First-principles data

Compound & Space group & System & Method & Remark & Total magnetic moment per atom [μB per atom] & experiment \\
\hline
monoclinic FeCo₂NiB₂ & Cm, monoclinic & - & DFT-PBEsol & - & 0.60 & - \\
rhombohedral Er₂CuAl₃ & R3̄m, rhombohedral & +1.6% uniaxial strain along [0001] & DFT-PBEsol & - & 0.82 & - \\
Mn4Ni3Pd & Im-3m & on the lattice of Mn4Zn3Pd & DFT (LDA) & - & 0.00 & - \\
MnFe2Si & R-3m & +0.75% biaxial strain in the (11-20) plane & DFT-PBE & doubtful & 0.00 & unstrained MnFe2Si (L21, Fm-3m): saturation moment per atom = 0.44 μB (spontaneous magnetisation at 4.2 or 5 K) \\
Fe & Im-3m & - & DFT (LDA) & - & 2.04 & saturation moment per atom = 2.18 μB (derived from measured magnetisation and density) \\
TiVO4 & Cmmm & +1.2% biaxial strain in the (100) plane & DFT (LDA) & - & 0.17 & - \\
SrV2CrO7 & Pmmn & - & DFT-r2SCAN & - & 0.36 & - \\
rhombohedral Ti₆V₂C₅ & R3̄m, rhombohedral & - & DFT-PBE & - & 0.00 & - \\
monoclinic NiFe & C2/m, monoclinic & - & DFT (LDA) & - & 1.62 & Fe0.5Ni0.5 (alloy, Fm-3m): saturation moment per atom = 1.56 μB (single crystal, 300 K, disordered, volume magnetization) \\
orthorhombic MgNi₂Mn₂O₈ & Cmce, orthorhombic & - & DFT-r2SCAN & - & 0.00 & - \\
rhombohedral manganese metastannate & R3c, rhombohedral & - & DFT-r2SCAN & not the ground state & 1.00 & - \\
Ti3Mn3InSb & Amm2 & +2.4% biaxial strain in the (001) plane & DFT-r2SCAN & doubtful & 0.79 & - \\
β-FeB & Pnma & - & RPBE & - & 0.60 & saturation moment per atom = 0.549 μB (powder, magnetometry) \\
rhombohedral K₃NaCuCl₆ & R3̄m, rhombohedral & - & DFT-HSE06 & - & 0.09 & - \\
hexagonal manganese monoantimonide & P6₃/mmc, hexagonal & - & DFT (LDA) & - & 1.37 & saturation moment per atom = 1.75 μB \\
tetragonal Sr₂CeWS₆ & P4/mmm, tetragonal & - & rSCAN & doubtful & 0.01 & - \\
Heusler Ni₂MnGe & - & - & DFT-PBE & - & 0.98 & - \\
monoclinic potassium trifluorochromate(II) & C2/m, monoclinic & - & DFT-PBE & - & 0.80 & - \\
monoclinic SrAgFeO₃ & P2/m, monoclinic & - & DFT-PBEsol & - & 0.50 & - \\
trigonal CoAgNi & P3m1, trigonal & -0.75% uniaxial strain along [0001] & vdW-DF & doubtful & 0.00 & - \\
hexagonal CoMo & P6̄m2, hexagonal & - & DFT-PBEsol & - & 0.22 & - \\
stannite copper cobalt tin selenide & - & +2.4% biaxial strain in the (110) plane, other dimensions held & DFT-PBEsol & - & 0.32 & - \\
tetragonal Ca₂TiRuO₆ & P4/mmm, tetragonal & - & DFT-PBE & doubtful & 0.07 & - \\
tetragonal Sr₂PbRuO₆ & P4/mmm, tetragonal & - & DFT-PBE & - & 0.25 & - \\